ordered Sr0.75Ca0.25Se in Cmmm, p-type carriers by r2SCAN+SOC -> Seebeck coefficient at 300 K (doping 1e+18 per cm³) 500 μV/K, Seebeck coefficient at 300 K (doping 1e+19 per cm³) 304 μV/K, Seebeck coefficient at 300 K (doping 1e+20 per cm³) 129 μV/K, Seebeck coefficient at 300 K (doping 1e+21 per cm³) 40 μV/K
K2MnF5·H2O in P2_1/m by r2SCAN+U -> rms displacement along one axis at 298 K (K) 0.159 Å, rms displacement along one axis at 298 K (Mn) 0.116 Å, rms displacement along one axis at 298 K (O) 0.180 Å, rms displacement along one axis at 298 K (H) 0.201 Å, rms displacement along one axis at 298 K (F) 0.174 Å
BFe6Si2 in P-62m by PBEsol -> phonon-limited resistivity at 300 K 27.0 μΩ cm
scandium(III) selenide (Sc2Se3) in Fddd, negative charge carriers (e⁻) by r2SCAN+SOC (remark: The undoped crystal's own electrons and holes change the coefficient by 10 μV/K or more up to 10¹⁸ per cm³ at 900 K, and the second set's often at heavier doping and lower temperature too. Those values hang on the gap, and on giving electrons and holes the same relaxation time. r2SCAN usually makes a gap too narrow. HSE06 gives these bands a gap of 1.30 eV) -> highest power factor over relaxation time (300 K) 12 ×10¹⁰ W/(m K² s), highest power factor over relaxation time (600 K) 30 ×10¹⁰ W/(m K² s), highest power factor over relaxation time (900 K) 46 ×10¹⁰ W/(m K² s)
gamma-Hf(H2PO4)(PO4)·2H2O by HSE06 -> electronic permittivity 2.38, refractive index 1.54, birefringence 0.045, reflectance below the gap 0.046, electronic polarisability 15.9 Å³ per formula unit
cubic rubidium telluride, p-type carriers by r2SCAN+SOC (remark: The holes are so heavy that they may hop rather than move in bands, which the calculation assumes) -> Seebeck coefficient at 300 K (doping 1e+18 per cm³) 726 μV/K, Seebeck coefficient at 300 K (doping 1e+19 per cm³) 528 μV/K, Seebeck coefficient at 300 K (doping 1e+20 per cm³) 332 μV/K, Seebeck coefficient at 300 K (doping 1e+21 per cm³) 145 μV/K
Cs2O6PuSr in Fm-3m, temp. 300 K by r²SCAN -> cubic forces at classical thermal displacements percent of harmonic 16, four phonon percent of heat carrying phonons scattering 12, tunnelling percent of conductivity 5
O7PSc3 in R3m, negative charge carriers (e⁻) by HSE06+SOC -> highest power factor over relaxation time (300 K) 18 ×10¹⁰ W/(m K² s), highest power factor over relaxation time (600 K) 28 ×10¹⁰ W/(m K² s), highest power factor over relaxation time (900 K) 30 ×10¹⁰ W/(m K² s)
Al2SbAs in P-4m2, holes by r2SCAN+SOC (remark: The undoped crystal's own electrons and holes change the coefficient by 10 μV/K or more up to 10¹⁸ per cm³ at 900 K, and the second set's often at heavier doping and lower temperature too. Those values hang on the gap, and on giving electrons and holes the same relaxation time. r2SCAN usually makes a gap too narrow. HSE06 gives these bands a gap of 1.14 eV) -> Seebeck coefficient at 900 K (doping 1e+18 per cm³) 598 μV/K, Seebeck coefficient at 900 K (doping 1e+19 per cm³) 427 μV/K, Seebeck coefficient at 900 K (doping 1e+20 per cm³) 247 μV/K, Seebeck coefficient at 900 K (doping 1e+21 per cm³) 115 μV/K
FGd4Na5O16Si4 in I-4 by r²SCAN (remark: without LO-TO splitting) -> highest zone-center phonon 967 cm⁻¹
CrMgS4V in Imma by r²SCAN -> mean phonon frequency 244 cm-1, Debye temperature of the mean phonon frequency 468 K, widest phonon gap 17 cm-1, zero point energy 45.4 meV/atom, isochoric specific heat at 298 K 0.602 J/(g K)
Cu2HfSeS2 in C2/m, electrons by r2SCAN+SOC (remark: The undoped crystal's own electrons and holes change the coefficient by 10 μV/K or more up to 10¹⁸ per cm³ at 900 K, and the second set's often at heavier doping and lower temperature too. Those values hang on the gap, and on giving electrons and holes the same relaxation time. r2SCAN usually makes a gap too narrow. HSE06 gives these bands a gap of 1.48 eV) -> highest power factor over relaxation time (with a coefficient of at least 100 microvolt per K, 300 K) 7.7 ×10¹⁰ W/(m K² s)
zirconium diselenide (ZrSe2) in P6_3mc by r2SCAN+SOC (remark: The undoped crystal's own electrons and holes change the coefficient by 10 μV/K or more up to 10¹⁸ per cm³ at 600 K and up to 10¹⁹ at 900 K, and the second set's often at heavier doping and lower temperature too. Those values hang on the gap, and on giving electrons and holes the same relaxation time. r2SCAN usually makes a gap too narrow. HSE06 gives these bands a gap of 0.92 eV) -> undoped carriers of each sign (600 K) 4.7e+17 per cm³, undoped carriers of each sign (900 K) 6.5e+18 per cm³
O5Pb2Te in C2/c by r²SCAN -> mean phonon frequency (Pb) 79 cm-1, mean phonon frequency (Te) 241 cm-1, mean phonon frequency (O) 399 cm-1
praseodymium stannate (Pr2Sn2O7) in Fd-3m, temp. 600 K by r²SCAN -> lattice thermal conductivity 3.1 W/(m K), isotopically pure lattice thermal conductivity 3.1 W/(m K), lattice thermal conductivity in 100 nm grains 2.2 W/(m K), lattice thermal diffusivity 1.1 mm²/s, isochoric heat capacity 2.81 MJ/(m³ K), heat capacity weighted anharmonic linewidth percent of frequency 5.5
BiInS3 in Ama2 by r2SCAN+rVV10 -> formation energy -0.55 eV per atom
GdVO4 in I41/a by r²SCAN -> energy above hull 22 meV/atom, cohesive energy 6.57 eV/atom, density 6.18 g/cm³; vs experiment: GdVO4 (I41/amd): density 5.47 g/cm³ (single crystal)
B2F2O3Pb in P31m, temp. 300 K by r²SCAN -> median speed (heat carriers along the best direction) 2.2 km/s, median lifetime (heat carriers along the best direction) 13 ps
chalcopyrite Ga0.5Al0.5P by r²SCAN (remark: signs depend on the cell's orientation) -> piezoelectric strain coefficient (d14) -0.9 pC/N, piezoelectric strain coefficient (d36) -0.9 pC/N
GeS4Zn2 in I-42m, negative charge carriers (e⁻) by HSE06+SOC -> Seebeck coefficient at 300 K (doping 1e+18 per cm³) -348 μV/K, Seebeck coefficient at 300 K (doping 1e+19 per cm³) -170 μV/K, Seebeck coefficient at 300 K (doping 1e+20 per cm³) -100 μV/K, Seebeck coefficient at 300 K (doping 1e+21 per cm³) -57 μV/K
Tl2MnF5·H2O in Cmcm by r2SCAN+U+rVV10 (remark: without LO-TO splitting) -> highest zone-center phonon 3511 cm⁻¹
La4MnOS6 in P6_3mc by r²SCAN -> highest phonon frequency 401 cm-1, highest longitudinal phonon frequency at gamma 396 cm-1, mean phonon frequency 181 cm-1, Debye temperature of the mean phonon frequency 347 K, widest phonon gap 52 cm-1, zero point energy 33.6 meV/atom
Cu2SSe3SnZn in Cm, temp. 300 K by r²SCAN -> cubic forces at classical thermal displacements percent of harmonic 22, four phonon percent of heat carrying phonons scattering 15, tunnelling percent of conductivity 2
LaMo3(BO3)4 in R32 by r2SCAN+U -> energy above hull 27 meV/atom, density 4.86 g/cm³
N3Sr2Ta in C2/c by r²SCAN -> mean on site force constant (Sr) 100 N/m, mean on site force constant (Ta) 665 N/m, mean on site force constant (N) 219 N/m
As2BaO11Ta2 in R-3m, p-type carriers by HSE06+SOC -> Seebeck coefficient at 300 K (doping 1e+18 per cm³) 742 μV/K, Seebeck coefficient at 300 K (doping 1e+19 per cm³) 543 μV/K, Seebeck coefficient at 300 K (doping 1e+20 per cm³) 345 μV/K, Seebeck coefficient at 300 K (doping 1e+21 per cm³) 149 μV/K
double perovskite Ba2LuNbO6, p-type carriers by r2SCAN+SOC -> Seebeck coefficient at 300 K (doping 1e+18 per cm³) 704 μV/K, Seebeck coefficient at 300 K (doping 1e+19 per cm³) 506 μV/K, Seebeck coefficient at 300 K (doping 1e+20 per cm³) 312 μV/K, Seebeck coefficient at 300 K (doping 1e+21 per cm³) 143 μV/K
15R-silicon carbide by r²SCAN -> electronic permittivity 6.61, ionic permittivity 3.33, refractive index 2.57, birefringence 0.043, reflectance below the gap 0.194, electronic polarisability 3.22 Å³ per formula unit; vs experiment: electronic permittivity 6.52 (15R, in the basal plane, 300 K), refractive index 2.65 (15R, in the basal plane); SiC (15-layer polytype, R3m): size of the birefringence 0.0474 (doped, at 584 nm, interference fringes in a prism)
P2S8SrU in P4_2/mbc, temp. 300 K by r2SCAN+rVV10 -> lattice thermal conductivity (a) 1.4 W/(m K), lattice thermal conductivity (b) 1.4 W/(m K), lattice thermal conductivity (c) 2.3 W/(m K)
K4ZnP2 in R-3m by r2SCAN and r2SCAN+rVV10 -> electronic permittivity 4.24, ionic permittivity 3.39, refractive index 2.06, birefringence 0.320, reflectance below the gap 0.120, electronic polarisability 29.1 Å³ per formula unit
cuprous bromide-IV by r2SCAN+rVV10 and r2SCAN -> mean longitudinal polar phonon 14 meV
Ba6SrZr(BO3)6 in R-3 by r²SCAN -> static dielectric constant 11.9